Computed values

In experiments on ZrO2 (phase not stated), the mean surface energy is 0.6 J/m². According to SevenNet-l3i5+D3(BJ) (machine-learned potential), the (100) surface plane of ZrO2 (zirconium(IV) oxide) (Pca21, no. 29) (d_slab = 10.5 Å) (remark: doubtful: the cells may differ in a second way, such as a distortion that only some of them made, so their differences needn't come from the stated change) has a surface energy of 1.5 J/m^2.

At the LDA level, a (100) film of Ga2O3 (about 12 Å thick) shows a unit-cell parameter a of 3.020 Å, a unit-cell parameter b of 5.759 Å, a mean nearest-neighbor separation of 1.851 Å and a thickness excluding van der Waals radii of 9.951 Å.

At the r2SCAN level, BaCa3F4Cl4 (I4mm, no. 107) shows an average electronic part of the relative permittivity of 2.866, an isotropically averaged refractive index n(λ → ∞) of 1.693 and an optical birefringence (extraordinary minus ordinary) of -0.027.

At the PBEsol level, PtNi5 (C2/m) shows a heat of formation of 0.0 eV atom⁻¹.

At the PET-OMAD-S (machine-learned potential) level, Sr4TeSe3 (Pm-3m, no. 221) shows a bulk modulus B_0 of 46 GPa.

According to r2SCAN+D3(BJ), a 2D sheet of CdI2-type magnesium diiodide (1-layer) has an ionization potential (IP) of 6.7 eV.

Experiment gives LuN (Fm-3m) a volume of 13.53 Å³/atom (diffraction). According to PBE, LuN (Fm-3m) has an atomic volume of 13 Å3/atom.

At the HSE06@PBE level, Sn3PbO4 (I4mm, no. 107) shows a calculated E_gap of 0.7 eV.

According to HSE06@PBE, an Y2OTe2(11-20) slab (P-6m2, no. 187) (d_slab = 4.0 Å) has a calculated E_gap of 1.7 eV.

At the HSE06@PBE level, a Zn2SSe(10-10) slab (P63mc, no. 186) (d_slab = 3.4 Å) shows an ionization potential (IP) of 6.5 eV.

According to HSE06@PBE, a SnGeSSe(110) slab (Pmc21, no. 26) (d_slab = 14.6 Å) has an electron affinity (EA) of 3.7 eV.

According to r2SCAN, the neutral oxygen vacancy (next to 2 Ir) in WIrO6 (P4/mmm, no. 123) (32-atom supercell) has a N(E) within ~0.4 eV of E_F of 0.423 states/eV per atom.

According to PBE, the neutral zirconium vacancy in ZrW2 (Fd-3m, no. 227) (24-atom supercell) has a N(E) within ~0.4 eV of E_F of 0.769 states/eV per atom.

At the PBE level, ruthenium incorporated on the molybdenum sublattice in LiMoN2 (Cm, no. 8) (with 11.1% ruthenium and +2% equibiaxial strain parallel to (10-10) in the ordered crystal's frame) (remark: doubtful) shows a N(E) within ~0.4 eV of E_F of 0.388 states/eV per atom.

According to PBEsol, Sn substituting for V in rock-salt VO (Fm-3m) (1 in 16) has a N(E) within ~0.4 eV of E_F of 0.617 states/eV per atom, a spin polarization near E_F of 2.42 %, a total spin moment m_s of the cell of 2.191 μ_B and a highest spin moment of any atom of 1.991 μ_B.

According to PBEsol, the neutral tantalum vacancy (site 1 of 2) in KLiTa2O6 (R3, no. 146) (30-atom supercell, referenced to the pure elements) has a formation energy E_f of 16.7 eV.

According to PBE, a Si2GeSn(11-20) slab (R3m, no. 160) (H-terminated 8.2 Å slab) has a calculated E_g^dir of 1.127 eV.

According to r2SCAN, Ta2Nb2CN3 (C2/m, no. 12) has a N(E) within ~0.2 eV of E_F of 0.298 states/eV per atom.

According to PBE, aluminum incorporated on the gallium sublattice in chalcopyrite CGSe (1/8 substitution) has a unit-cell parameter a of 5.687 Å, a unit-cell edge length c of 11.26 Å, an average distance from the impurity site to the 4 nearest atoms of 2.439 Å and a lattice volume change on a per-atom basis of -0.320 %.

At the PBE+D3(BJ) level, a sheet of SbScSeTe2 (R3m) (2 layers) (remark: doubtful) shows an electron work function of 3.3 eV.

At the PBEsol level, Ga4PAs2Sb (P-42m, no. 111) shows a heat of formation of -0.3 eV atom⁻¹.

At the PBEsol level, the (100) surface of MnFeCo (I4mm) (4.2 Å film) (remark: doubtful) shows a spin polarization near E_F of -35.36 % and a highest spin moment of any atom of 3.598 μ_B.

According to optB88-vdW, neutral interstitial boron in NbAl12 (Im-3, no. 204) (26-atom supercell) has a N(E) within ~0.4 eV of E_F of 0.375 states/eV per atom.

According to rVV10, a monoclinic cobalt diarsenide(001) slab (d_slab = 10.6 Å) (remark: doubtful: it includes the strain energy of another functional's geometry) has a surface energy of 1.2 J/m^2.